Benchmark for C12H2F8N2 (P21/c)

Volume: calculated: r²SCAN+rVV10 10.87 Å³/atom | measured: 11.49 Å³/atom (103 K, diffraction)